{"formula": "Cu2GaBTe2Se2", "sg": "C2, #5", "xc": "HSE", "calculated band-gap energy [eV]": 1.68}
{"formula": "LaInSeS", "sg": "Pm, #6", "xc": "LC-ωPBE+SOC", "calculated band-gap energy [eV]": 4.80}
{"formula": "AlBP2", "sg": "P3m1, #156", "case": "fixed GaBP2 cell", "xc": "HSE", "calculated band-gap energy [eV]": 1.19}
{"formula": "NbRhPb", "sg": "F-43m, #216", "xc": "HSE", "calculated band-gap energy [eV]": 1.47}
{"formula": "Ag2ScBO4", "sg": "I-4, #82", "case": "fixed Ag2AlBO4 cell", "xc": "r2SCAN+rVV10", "calculated band-gap energy [eV]": 1.13}
{"formula": "cesium hexachloroantimonate", "sg": "R-3, #148", "xc": "DFT-LDA", "calculated band-gap energy [eV]": 1.43}
{"formula": "Ta2NbMo3", "sg": "P4/mmm, #123", "xc": "LDA (VWN)", "calculated band-gap energy [eV]": 0.00}
{"formula": "InSbSe3", "sg": "Cmc21", "case": "+3% uniaxial strain along [100], other dimensions held", "xc": "GW (G0W0@HSE06)", "calculated band-gap energy [eV]": 0.67, "observed": "unstrained InSbSe3 (Pnma): band gap 0.92 eV (optical measurement)"}
{"formula": "Na2InRhCl6", "sg": "R3, #146", "case": "fixed Na2LiRhCl6 cell", "xc": "DD-r2SCANH", "calculated band-gap energy [eV]": 4.22}
{"formula": "ordered CdSn0.5Si0.5As2", "sg": "I-4, #82", "xc": "WC", "remark": "doubtful: the gap is so narrow that the bands may be crossed or inverted", "calculated band-gap energy [eV]": 0.02}
{"formula": "ordered In0.75Ga0.25As0.75Sb0.25", "sg": "R3m, #160", "xc": "PBEsol+D3(BJ)", "calculated band-gap energy [eV]": 0.00}
{"formula": "In2GaP2Sb", "sg": "Cm, #8", "xc": "HSE12+SOC", "calculated band-gap energy [eV]": 0.78}
{"formula": "NbRh2Zn", "sg": "Fmmm, #69", "xc": "r²SCAN", "calculated band-gap energy [eV]": 0.00}
{"formula": "PdCoO2 delafossite", "case": "+1.5% strain along the [1-100] axis, no transverse cell relaxation", "xc": "HSE", "calculated band-gap energy [eV]": 0.00, "observed": "unstrained PdCoO2 (delafossite, R-3m): band gap 0 eV (metallic, no gap)"}
{"formula": "eta-AuSn4", "sg": "Ccce, #68", "case": "uniaxial strain ε = +0.8% along [001]", "xc": "HSE12+SOC", "calculated band-gap energy [eV]": 0.00}
{"formula": "La2Ni2GeAs", "sg": "P-6m2", "xc": "HSEsol", "calculated band-gap energy [eV]": 0.00}
{"formula": "Ta8CoSi3", "sg": "P422, #89", "xc": "PBEsol+DMFT", "calculated band-gap energy [eV]": 0.00}
{"formula": "InAl2GaAsBi3", "sg": "Pm, #6", "xc": "HSE", "calculated band-gap energy [eV]": 0.00}
{"formula": "Sc2Te2Se", "sg": "Cc, #9", "xc": "HSE", "calculated band-gap energy [eV]": 1.20}
{"formula": "Ag6AsPS8", "sg": "Pm", "xc": "DD-RSH-CAM", "calculated band-gap energy [eV]": 2.24}
{"formula": "gahnite (zinc aluminate)", "case": "under biaxial strain of -1% in the (110) plane", "xc": "HSE", "calculated band-gap energy [eV]": 6.03}
{"formula": "ordered Cs1.5Rb0.5AuP", "sg": "Pm, #6", "xc": "optB88-vdW", "calculated band-gap energy [eV]": 0.82}
{"formula": "Rh2PdAuNi4Ge4", "sg": "I4mm, #107", "case": "under biaxial strain of +1.6% in the (001) plane", "xc": "BLYP", "calculated band-gap energy [eV]": 0.00}
{"formula": "HfMoN2", "sg": "Pmmn, #59", "xc": "r²SCAN", "calculated band-gap energy [eV]": 0.00}